r²SCAN-L gives Ni2RhAl in #123 a total magnetic moment per atom of 0.23 μ_B/atom.
DFT-r2SCAN gives Ba3CaFe2O9 in #164 a total magnetic moment per atom of 0.00 μ_B/atom.
SOGGA predicts that Li3Ru in P63/mmc has a total magnetic moment per atom of 0.16 μ_B/atom.
DFT-PBEsol predicts that Ag4RhNi in #97 has a total magnetic moment per atom of 0.16 μ_B/atom.
DFT-r2SCAN gives ZrAl2Mn3 in #123 a total magnetic moment per atom of 1.56 μ_B/atom.
PBEsol+SOC predicts that Ca2Fe3CoSi4 in #21 has a total magnetic moment per atom of 0.30 μ_B/atom.
DFT-HSE06 gives LaCrO4 in #88 a total magnetic moment per atom of 0.17 μ_B/atom.
DFT-r2SCAN gives CoAuAg2 in #160 a total magnetic moment per atom of 0.51 μ_B/atom.
HISS predicts that CaNi4O8 in #166 (-0.5% [0001] uniaxial strain) has a total magnetic moment per atom of 0.15 μ_B/atom.
DFT-r2SCAN predicts that ScMnPb in #194 has a total magnetic moment per atom of 1.06 μ_B/atom.
DFT-r2SCAN predicts that B2 ZrCo in #221 (remark: not the ground state) has a total magnetic moment per atom of 0.50 μ_B/atom.
DFT-HSE06 gives TiAg in #51 (biaxial ε∥ = +1.2%, (010) plane) a total magnetic moment per atom of 0.74 μ_B/atom.
r²SCAN+SOC predicts that Ba2OsBiO6 in #148 (remark: not the ground state) has a total magnetic moment per atom of 0.29 μ_B/atom.
vdW-DF-cx predicts that CrFe2Ir9 in #164 has a total magnetic moment per atom of 0.59 μ_B/atom.
DFT-PBEsol predicts that Mn3PtAs in #115 has a total magnetic moment per atom of 0.00 μ_B/atom.
SCAN+rVV10 gives Nb6Mo4CoRu in #139 a total magnetic moment per atom of 0.12 μ_B/atom.
DFT (LDA) predicts that Co3Ag3O4 in #166 (remark: not the ground state) has a total magnetic moment per atom of 0.67 μ_B/atom.
DFT-PBEsol predicts that NbRu2Mn in #225 has a total magnetic moment per atom of 1.01 μ_B/atom.
DFT-r2SCAN gives Co5Al2 in #166 a total magnetic moment per atom of 1.15 μ_B/atom.
DFT (LDA) predicts that NiPt in R-3m has a total magnetic moment per atom of 0.48 μ_B/atom. Experimentally, Ni0.5Pt0.5 (alloy, Fm-3m) has a saturation moment per atom of 0.22 μB (average moment per atom).
mTASK gives CoGe2 in P-62m a total magnetic moment per atom of 0.32 μ_B/atom.
rSCAN gives L12 PtNi3 a total magnetic moment per atom of 0.69 μ_B/atom. When it is measured, the saturation moment per atom is 0.415 μB (Cu3Au type, 0 K, ordered state).
PBEsol+U gives Cs3CuF6 in #2 a total magnetic moment per atom of 0.20 μ_B/atom.
PBEsol+SOC predicts that NaFeO3 in #167 (constrained to the NaRuO3 lattice) has a total magnetic moment per atom of 0.00 μ_B/atom.